DFT results

1. TaNb6Ru7 [C2/m]: PBEsol formation enthalpy -0.28 eV/atom
2. double perovskite Ba2MoNiO6 [Fm-3m], neutral Ni-on-Mo antisite, 40-atom cell: PBEsol (remark: not the ground state; doubtful: the moment doesn't fit the electron count, so bands are partly filled on this k-mesh) calculated energy of the lowest unoccupied state relative to the highest occupied state 0.000 eV
3. Hf6In2N [Fm-3m]: r2SCAN atomic volume 19.4 Å³ per atom
4. Sr3Zn6Al3SiGe2 [C2]: PBEsol calculated energy band gap 0.00 eV
5. LaBS3 (100) [P2_1/m], thickness t = 20.1 Å: HISS calculated minimum direct energy gap 2.929 eV [experiment: bulk LaBS3 (Pna21): band gap 2.9 eV (powder, diffuse reflectance)]
6. SrIrZnGa [R3m], V_{Sr}⁰ center, simulation box of 32 atoms: r2SCAN average outward displacement of the defect's nearest neighbors -0.015 Å, max. displacement of host atoms 0.617 Å
7. CsAuF6 (11-20) [R-3m], thickness t = 8.1 Å: TM EA 5.99 eV
8. CaYPd8B2 [P-31m], neutral Y-on-Pd antisite (13-fold site), 36-atom cell: OFR2 density of states within about 0.4 eV of the Fermi energy 0.362 states/eV per atom